crystal, space group, system, method, remark, result, measured
MgAgP2, P-6m2, at 6 GPa, PET-MAD-S 1.6 (machine-learned potential), -, average volume per atom 18.6 Å³/atom, -
InLuPd, P-62m, (0001)-plane biaxial strain: -2%, r2SCAN+SOC, -, calculated E_gap 0.00 eV, -
FeNi, Pm-3m, -, GGA-PBEsol, -, average volume per atom 11.1 Å³/atom, FeNi (P4/mmm): volume 11.49 Å³/atom (diffraction)
CoCuMn2Sb2, R3m, -, PET-OMat-S (machine-learned potential), -, G_VRH 46.06 GPa; VRH-averaged elastic modulus E 118.7 GPa; second-order elastic constant C11 155.2 GPa; second-order elastic constant C12 67.83 GPa; second-order elastic constant C13 58.30 GPa; second-order elastic constant C33 163.2 GPa, -
Pb2SrF6, I4/mmm, -, r2SCAN+rVV10, -, average volume per atom 17.1 Å³/atom, -
cubic perovskite CaHfO3, Pm-3m, -, PET-OMat-S+D3(BJ) (machine-learned potential), -, average volume per atom 13.6 Å³/atom, -
InGaPSb, Cm, -1.6% uniaxial strain along [001], PET-OMat-S (machine-learned potential), -, average volume per atom 27.9 Å³/atom, -
Al2IrTi, I4/mmm, -, WC, -, average DOS within approximately ±0.2 eV of the Fermi level 0.808 states/eV per atom; mean Fermi speed 2.707 10⁵ m/s; spin polarization P close to the Fermi level 78.64 %; max. atomic spin moment m_s 0.973 Bohr magnetons, -
As2CdGe, Fdd2, -, revPBE, -, calculated E_gap 0.00 eV, As2CdGe (I-42d): band gap 0.57 eV
MgO, P42/mnm, -, GGA-PBEsol, -, G_VRH 33.63 GPa; VRH-averaged elastic modulus E 91.56 GPa; second-order elastic constant C11 117.3 GPa; second-order elastic constant C12 97.37 GPa; second-order elastic constant C13 97.15 GPa, "MgO (Fm-3m): shear modulus 130.2 GPa (experimental value quoted from Sinogeikin and Bass); MgO (cubic, Fm-3m): Young's modulus 320 GPa"
GeN4Sn2, P2_1/m, -, HSE06@PBE, -, calculated E_gap 1.82 eV, -
S2Sr, I4/mmm, -, WC, -, hole effective mass m_h* harmonically averaged over directions 0.782 mₑ, -
Cu7Mo6, R-3m, -, SCAN, doubtful: it includes the strain energy of another functional's geometry, formation energy 0.20 eV per atom, -
Ge3N8Si3, Imm2, -1.5% [100] uniaxial strain, GGA-PBE, -, average volume per atom 9.2 Å³/atom, -
InN2Sc, P4/mmm, +2% [001] uniaxial strain, r²SCAN, -, E(ε) − E(0) 3.380 meV/atom; applied uniaxial stress (σ > 0 for tension) 4.368 GPa, -
S, P3121, -, PBE+D3(BJ), -, effective mass of electrons 1.30 mₑ, -